DFT results

## Al5As6GaInP in Cm, No. 8
PET-OMAD-S (machine-learned potential) results
aggregate compressional wave velocity V_P: 5.253 km/s
polycrystalline shear wave velocity: 2.916 km/s
elastic Debye temperature θ_D: 339.3 K

## rocksalt PbS
rVV10+SOC results
remark: doubtful
aggregate compressional wave velocity V_P: 3.570 km/s
polycrystalline shear wave velocity: 1.989 km/s
elastic Debye temperature θ_D: 219.1 K
observed: longitudinal speed of sound = 3.65 km/s (from the elastic moduli and density), transverse speed of sound = 1910 m/s (NaCl type), Debye temperature = 227 K (cubic, single crystal)

## InGaAl4As6 in C222
PET-OMat-S (machine-learned potential) results
aggregate compressional wave velocity V_P: 5.136 km/s
polycrystalline shear wave velocity: 2.942 km/s
elastic Debye temperature θ_D: 335.1 K

## Al3GaAs2Sb2 in Pmm2
DFT-PBEsol results
aggregate compressional wave velocity V_P: 4.937 km/s
polycrystalline shear wave velocity: 2.785 km/s
elastic Debye temperature θ_D: 311.7 K